Calculated properties

| Compound | Symmetry | System | Method | Remark | Result | experimental value |
|---|---|---|---|---|---|---|
| CoNiCu3Al5 | P4mm, No. 99 | - | PBEsol+SOC | - | density of electronic states g(E) within roughly 0.2 eV on either side of the Fermi level 0.274 states/eV per atom; maximum site-projected spin moment 0.506 μ_B; largest single-atom μ_orb (magnitude) 0.016 μ_B | - |
| U3Si | I4/mcm | (101) surface, 7.3 Å film | PBEsol | - | density of electronic states g(E) within roughly 0.2 eV on either side of the Fermi level 2.873 states/eV per atom | - |
| La2PdZn | P21/m | (100) surface, 11.1 Å film | PBEsol | - | density of electronic states g(E) within roughly 0.2 eV on either side of the Fermi level 1.007 states/eV per atom | - |
| L12 UPb3 | - | - | PBEsol | not the ground state | density of electronic states g(E) within roughly 0.2 eV on either side of the Fermi level 2.602 states/eV per atom; avg. Fermi velocity v_F 1.399 10⁵ m/s; spin polarization near the Fermi level 69.41 %; maximum site-projected spin moment 2.328 μ_B | ordered moment = 1.7 μB (polycrystal, for U, 4.2 K, powder neutron diffraction) |
| Pt3Pd7 | C2/m, No. 12 | - | PBEsol | - | density of electronic states g(E) within roughly 0.2 eV on either side of the Fermi level 1.880 states/eV per atom; Voigt–Reuss–Hill shear modulus 60.11 GPa; VRH Young's modulus 165.9 GPa; ν_H 0.380; longitudinal wave speed c_L in a polycrystal 4.540 km/s; shear sound speed (polycrystalline) 1.997 km/s | - |
| Rh3Sn | P6_3/mmc, No. 194 | (10-10) surface plane, 14.5 Å thin film | r²SCAN | doubtful | density of electronic states g(E) within roughly 0.2 eV on either side of the Fermi level 0.759 states/eV per atom | - |
| TaMo2N3 | P-31m, No. 162 | (10-10) surface plane, 8.6 Å thin film | HSE06 | - | density of electronic states g(E) within roughly 0.2 eV on either side of the Fermi level 0.389 states/eV per atom | - |
| Ti3Zn2Ga | Cmmm, No. 65 | (100) surface plane, 4.0 Å thin film | r²SCAN+SOC | - | density of electronic states g(E) within roughly 0.2 eV on either side of the Fermi level 1.918 states/eV per atom | - |
| TiNiAl6 | C2/m | (010) surface, 3.9 Å film | r²SCAN | - | density of electronic states g(E) within roughly 0.2 eV on either side of the Fermi level 0.509 states/eV per atom; spin polarization near the Fermi level 2.68 %; maximum site-projected spin moment 1.196 μ_B | - |
| MoVC2 | P-3m1, No. 164 | (10-10) surface plane, 5.0 Å thin film | r²SCAN+D3(BJ)-ATM | - | density of electronic states g(E) within roughly 0.2 eV on either side of the Fermi level 0.456 states/eV per atom | - |
| UAsTe | P4/nmm, No. 129 | - | LDA | - | density of electronic states g(E) within roughly 0.2 eV on either side of the Fermi level 2.716 states/eV per atom; spin polarization near the Fermi level 85.76 %; maximum site-projected spin moment 1.926 μ_B | UAsTe (UGeTe type, I4/mmm): ordered moment = 1.6 μB (for U) |
| Y3Pd2Zn | P-3m1, No. 164 | (10-10) surface plane, 4.3 Å thin film | r²SCAN+rVV10 | - | density of electronic states g(E) within roughly 0.2 eV on either side of the Fermi level 0.806 states/eV per atom | - |
| Fe3Pt | P6_3/mmc, No. 194 | (0001) surface plane, 10.6 Å thin film | PBEsol | - | density of electronic states g(E) within roughly 0.2 eV on either side of the Fermi level 1.207 states/eV per atom; spin polarization near the Fermi level -41.57 %; maximum site-projected spin moment 2.832 μ_B | - |
| Hf3TaNb2C6 | C2/m, No. 12 | (010) surface plane, 14.4 Å thin film | r²SCAN | - | density of electronic states g(E) within roughly 0.2 eV on either side of the Fermi level 0.287 states/eV per atom | - |
| Zr6IrCu5 | Cmmm, No. 65 | (010) surface plane, 6.8 Å thin film | PBEsol | - | density of electronic states g(E) within roughly 0.2 eV on either side of the Fermi level 1.164 states/eV per atom | - |
| TaNbSn | I4mm, No. 107 | - | TASK | - | density of electronic states g(E) within roughly 0.2 eV on either side of the Fermi level 0.360 states/eV per atom; avg. Fermi velocity v_F 5.294 10⁵ m/s | - |
| ZrAuCu | P-6m2, No. 187 | - | HSE06 | - | density of electronic states g(E) within roughly 0.2 eV on either side of the Fermi level 0.496 states/eV per atom; avg. Fermi velocity v_F 5.158 10⁵ m/s | - |
| BaMg2Au | R3m | (11-20) surface, 4.8 Å film | r²SCAN+SOC | - | density of electronic states g(E) within roughly 0.2 eV on either side of the Fermi level 0.676 states/eV per atom | - |
| BaInGe | P3m1, No. 156 | - | r²SCAN | - | density of electronic states g(E) within roughly 0.2 eV on either side of the Fermi level 0.413 states/eV per atom; avg. Fermi velocity v_F 5.812 10⁵ m/s | - |
| SnAs | - | (10-10) film, thickness ~10 Å, Sb replacing the outermost As atoms | r²SCAN | - | density of electronic states g(E) within roughly 0.2 eV on either side of the Fermi level 0.403 states/eV per atom | - |
| Sc4ZrRu5 | P4/mmm | (110) surface, 9.0 Å film | r²SCAN | - | density of electronic states g(E) within roughly 0.2 eV on either side of the Fermi level 0.882 states/eV per atom | - |
| NaCl-type ScSe | - | (110) surface plane, 3.8 Å thin film | BEEF-vdW | - | density of electronic states g(E) within roughly 0.2 eV on either side of the Fermi level 1.125 states/eV per atom | - |
| BaCuMnSe3 | Cmcm, No. 63 | (110) surface plane, 11.4 Å thin film | r²SCAN | - | density of electronic states g(E) within roughly 0.2 eV on either side of the Fermi level 0.347 states/eV per atom; spin polarization near the Fermi level 93.98 %; maximum site-projected spin moment 4.336 μ_B | - |
| VMn2Zn | P4/mmm, No. 123 | (110) surface plane, 8.2 Å thin film | r²SCAN | doubtful | density of electronic states g(E) within roughly 0.2 eV on either side of the Fermi level 0.469 states/eV per atom; spin polarization near the Fermi level -5.04 %; maximum site-projected spin moment 3.842 μ_B | - |